Computed values

HfZr$_{2}$CN$_{2}$ (Immm, orthorhombic) by WC => density of states within about 0.2 eV of the Fermi level 0.271 states/eV per atom
PbSiGe$_{2}$ (R3m, rhombohedral) by PBEsol => density of states within about 0.2 eV of the Fermi level 0.139 states/eV per atom
LuCoTeSe (11$\bar{2}$0) (P3m1, trigonal), 5.6 Å film by LDA => density of states within about 0.2 eV of the Fermi level 0.900 states/eV per atom
K (Im-3m), (001) surface, 13.0 Å film by LDA => density of states within about 0.2 eV of the Fermi level 0.653 states/eV per atom
CsCl-type RuAl (110), 4.2 Å film by PBEsol (remark: doubtful) => density of states within about 0.2 eV of the Fermi level 1.599 states/eV per atom
ordered Zr$_{0.5}$Ti$_{0.5}$C (11$\bar{2}$0) (R$\bar{3}$m, rhombohedral), 9.6 Å film by r²SCAN => density of states within about 0.2 eV of the Fermi level 0.314 states/eV per atom
LaNi2Ge2 (I4/mmm), (100) surface, 4.2 Å film by PBEsol (remark: doubtful) => density of states within about 0.2 eV of the Fermi level 0.875 states/eV per atom
ordered W$_{0.5}$Mo$_{0.5}$Si$_{2}$ (100) (C2/m, monoclinic), 3.9 Å film by PBE => density of states within about 0.2 eV of the Fermi level 1.126 states/eV per atom
Pt$_{2}$Si$_{3}$ (0001) (P6$_{3}$/mmc, hexagonal), 18.2 Å film by revPBE+SOC => density of states within about 0.2 eV of the Fermi level 0.334 states/eV per atom
Ti (11$\bar{2}$0) (P6/mmm, hexagonal), 4.5 Å film by PBEsol => density of states within about 0.2 eV of the Fermi level 2.243 states/eV per atom
TiWC (11$\bar{2}$0) (P3m1, trigonal), 7.5 Å film by PBEsol => density of states within about 0.2 eV of the Fermi level 0.812 states/eV per atom
MnFeNi$_{2}$ (100) (I$\bar{4}$m2, tetragonal), 3.5 Å film by PBE (remark: not the ground state) => density of states within about 0.2 eV of the Fermi level 1.152 states/eV per atom, spin polarisation near the Fermi level -69.33 %, largest spin moment on one atom 4.075 μB
Lu (P63/mmc), (11-20) surface, 8.6 Å film by PBEsol => density of states within about 0.2 eV of the Fermi level 1.780 states/eV per atom
Co$_{2}$B (I4/mcm, tetragonal) by PBEsol => density of states within about 0.2 eV of the Fermi level 1.057 states/eV per atom, spin polarisation near the Fermi level -49.86 %, largest spin moment on one atom 0.963 μB [experiment: ordered moment 0.8 μB (tetragonal CuAl2-type, for Co)]
WNbSi$_{4}$ (001) (I4$_{1}$/amd, tetragonal), 4.0 Å film by PBEsol => density of states within about 0.2 eV of the Fermi level 1.052 states/eV per atom
LuVS$_{6}$ (Pm, monoclinic), nanosheet, 2 layers by vdW-DF-C09 => density of states within about 0.2 eV of the Fermi level 0.291 states/eV per atom